Computed values

Crystal; Symmetry; System; measured; Method; Remark; Result
RuGaO4; No. 13; -; -; r²SCAN; -; atomic volume 10.2 Å^3/atom
antifluorite K2O; Fm-3m; -; volume = 22.22 Å³/atom (diffraction); r²SCAN; -; atomic volume 21.5 Å^3/atom
indium disilicate (In2Si2O7); No. 12; -; -; HSE06; -; formation energy per atom -2.35 eV/atom
TlSmS2; R-3m; -; -; r2SCAN+rVV10; 4f moments left out; total magnetic moment per atom 0.00 μB/atom
SnZnSbP; No. 24; -; -; r2SCAN+rVV10; -; formation energy per atom -0.12 eV/atom
Cu3Ag3P2S8 (010) surface; No. 1; -; -; r²SCAN; -; specific surface energy 0.21 J/m2
MnCo3Ga2; Cmmm; -; -; r²SCAN; -; B_0 169 GPa
InAsTe3; No. 8; -; -; r2SCAN+rVV10; -; atomic volume 29.8 Å^3/atom
Rh6HfSi3P; No. 187; -; -; r²SCAN; -; total magnetic moment per atom 0.00 μB/atom
YZr4N4; C2/m; -; -; r²SCAN; -; formation energy per atom -1.74 eV/atom
AlMn5 (100) surface; No. 65; -; -; r²SCAN; -; specific surface energy 1.67 J/m2
HoLiGe; No. 189; -; -; r²SCAN; 4f moments left out; total magnetic moment per atom 0.00 μB/atom
BaMnSnS4; Fdd2; transition: Néel; -; HSE06 fit to orders; -; Curie-Weiss temperature from HSE06 energy mapping -30 K
Pt7Sc4Ge6; No. 229; -; -; r²SCAN; -; formation energy per atom -0.94 eV/atom
Ba2MgF6; I4/mmm; -; -; r²SCAN; -; atomic volume 14.8 Å^3/atom
LaCa3Sb3 (301) surface; No. 198; -; -; r2SCAN+rVV10; -; specific surface energy 0.90 J/m2
LiAsTeO6; P-31c; -; -; the RPA on the volume (on r2SCAN's orbitals); -; RPA atomic volume 11.02 Å^3/atom
Y2SrTe4 (001) surface; No. 10; -; -; r2SCAN+rVV10; -; specific surface energy 0.53 J/m2
β-silver metavanadate; No. 8; -; -; derived from r2SCAN and from the RPA on the volume (on r2SCAN's orbitals); -; RPA contraction -1.3 %
Cu2MnSn; Fm-3m; -; volume = 14.72 Å³/atom (diffraction); r²SCAN; -; atomic volume 14.9 Å^3/atom
tetragonal silicon disulfide; No. 122; -; -; HSE06; -; calculated electronic band gap 4.20 eV
Sn2IrCa (170) surface; No. 63; -; -; r²SCAN; -; work function φ 3.46 eV
Co2Lu; No. 227; -; -; LDA; -; total magnetic moment per atom 0.00 μB/atom
GaCo5Y5; No. 63; -; -; PBEsol+DMFT at 600 K with a fixed double counting; -; spectral weight on magnetic ions normalised to the total at the poorer edge of the DMFT energy gap, assigned 0 if there is no gap or a broad band sets it 0.00 %
B2 ZnMn; No. 221; transition: Néel; -; r²SCAN; -; "ΔE (magnetically ordered → spin-disordered) 113 meV per spin; local magnetic moment ratio m_disordered/m_ordered 99 %; pressure change on spin disordering 1.6 GPa"
magnesium metasilicate (MgSiO3); No. 2; -; MgSiO3 (enstatite, Pbca): band gap = 8.8 eV (300 K, normal-incidence specular reflectance); HSE06; -; calculated electronic band gap 6.20 eV
Be2ZnTe3; No. 9; -; -; HSE06, with r2SCAN's spin-orbit correction; -; calculated band-gap energy (E_g) in the PV cell 2.49 eV
HfSe; P-6m2; -; -; r²SCAN; -; calculated electronic band gap 0.00 eV
orthorhombic perovskite praseodymium indate; -; -; -; r2SCAN+rVV10; -; atomic volume 13.7 Å^3/atom
Zr2BS MAX phase; -; -; -; r²SCAN; -; formation energy per atom -1.39 eV/atom
calcium zinc oxysulfide (CaZnOS); No. 186; (21-30) slab; -; r²SCAN; -; specific surface energy 0.79 J/m2
strontium hexafluorozirconate (SrZrF6); No. 67; -; -; HSE06; -; calculated electronic band gap 8.72 eV